DFT results

ZrSSe [P3m1, trigonal], nanosheet, 2 monolayers by HSE06@PBE => calculated band gap 1.4 eV; vs measured: ZrSSe (P-3m1): band gap 1.46 eV (single crystal, n-type, approximate)
Sc3B2Al3N8 [Pm, monoclinic] by GGA-PBEsol => calculated band gap 1.9 eV
AlScMgO4 (11-20) [R3m, rhombohedral], 8.2 Å thick layer by HSE06 hybrid DFT => calculated band gap 5.0 eV
rhombohedral In2O3 (0001), 4.9 Å thick layer by PBE0@PBE => calculated band gap 3.3 eV; vs measured: bulk In2O3 (rhombohedral (corundum-type), from the matched diffraction card and hexagonal indexing, R-3c): optical gap 3.08 eV (powder, UV-visible absorption)
TlCsClI [P4mm, tetragonal] by DFT-LDA => calculated band gap 2.5 eV
ZrHfSeS3, nanosheet by HSE06 hybrid DFT => calculated band gap 1.7 eV
Si3CSn2 (010) [Imm2, orthorhombic], 5.9 Å thick layer by GGA-PBEsol => calculated band gap 0.0 eV
wurtzite GaN (10-10), 11.0 Å thick layer by r2SCAN meta-GGA => calculated band gap 2.0 eV; vs measured: bulk GaN (P63mc): band gap 3.39 eV (300 K)
3R-MoSe2 [R3m, rhombohedral] by HSE06@PBE => calculated band gap 1.3 eV; vs measured: MoSe2 (3-layer polytype, R3m): optical gap 1.4 eV (nanostructure, 2 layers, 4 K, photoluminescence)
defect chalcopyrite Al2ZnSe4 by HSE06@PBE => calculated band gap 3.0 eV; vs measured: band gap 3.5 eV (single crystal, 298 K)
ε-TaN (10-10) [P-62m, hexagonal], 12.1 Å thick layer by GGA-PBE => calculated band gap 0.0 eV; vs measured: bulk TaN (ε, hexagonal, P-62m): band gap 0 eV (a metal, no gap)
T2-Al2MgC2 (10-11) [P-3m1, trigonal], 10.5 Å thick layer by HSE06@PBE => calculated band gap 2.4 eV
TiVS4 [P2/m], sheet, 1 layer by PBE+D3(BJ) => calculated band gap 0.0 eV
Ag3LiCl4 [C2/m, monoclinic] by HSE06@PBE => calculated band gap 2.9 eV
orthorhombic PbCsBr3 (010), 4.5 Å thick layer by PBE+D3(BJ) => calculated band gap 3.9 eV
Cd2Hg2MgZn3Se8 [Cm] by GGA-PBEsol => calculated band gap 0.3 eV
MgZnO2 [Pmc21], (010) surface, 11.4 Å film by revPBE+D3(BJ) => calculated band gap 2.2 eV; vs measured: Mg0.5Zn0.5O (alloy): band gap 4.5 eV (film)
ordered GaP0.5As0.5 [Pmc2_1, orthorhombic] by GLLB-SC => calculated band gap 1.6 eV; vs measured: GaP0.5As0.5 (alloy, F-43m): band gap 2.0 eV (300 K)
spinel ZnGa2O4 [Fd-3m] by HSEsol => calculated band gap 4.0 eV
VNbSe5 [P2/m] by GGA-PBEsol => calculated band gap 0.0 eV
Al5BO [C2, monoclinic] by SCAN => calculated band gap 0.0 eV
beta-Ga2O3 [C2/m] by HSE06@PBE => calculated band gap 4.0 eV; vs measured: band gap 4.8 eV (approximate)
LuRbOS (11-20) [R3m, rhombohedral], 7.4 Å thick layer by PBE+D3(BJ) => calculated band gap 2.4 eV
Cd3F2Br2Cl2 [Fmmm, orthorhombic] by GGA-PBEsol => calculated band gap 2.1 eV
CuPt-ordered In0.5Al0.5P (11-20) [R3m, rhombohedral], 4.0 Å thick layer by HSE03 => calculated band gap 2.6 eV; vs measured: In0.5Al0.5P (alloy, F-43m): smallest direct gap 2.69 eV (film, 5 K)
SnSiGe2 [P3m1], (11-20) surface, 4.1 Å film, hydrogen-capped by DFT-LDA => calculated band gap 2.5 eV
Bi2Sb2STeSe4 [Pm, monoclinic], nanosheet, 1-layer by PBE+D3(BJ) => calculated band gap 0.8 eV
ordered HfGe0.5Si1.5 (100) [C2, monoclinic], 8.8 Å thick layer by GGA-PBE => calculated band gap 0.0 eV
Al2Ni2CoTi (010) [Amm2, orthorhombic], 4.1 Å thick layer by DFT-LDA => calculated band gap 0.0 eV
Rh3W [P6_3/mmc, hexagonal] by r2SCAN meta-GGA => calculated band gap 0.0 eV
PdPtSe2S2 (010) [P2_1/c, monoclinic], 5.6 Å thick layer by HSE06@PBE => calculated band gap 0.6 eV
ZrHfGe2O8 [C222, orthorhombic] by HSE06 hybrid DFT => calculated band gap 4.4 eV